- Rb2CsIrO6 (Fm-3m): DFT (LDA) formation enthalpy -1.2 eV atom⁻¹
- AlSbO4 (P2/c), on the lattice of AlVO4: AM05 calculated energy band gap 3.3 eV
- tetragonal ZrOS (P4/nmm): DFT (LDA) volume 13 Å^3/atom [experiment: ZrOS (P213): volume = 15.40 Å³/atom (diffraction)]
- MgCu4P2 (P42/mnm): PET-OMAD-S (machine-learned potential) K0 117 GPa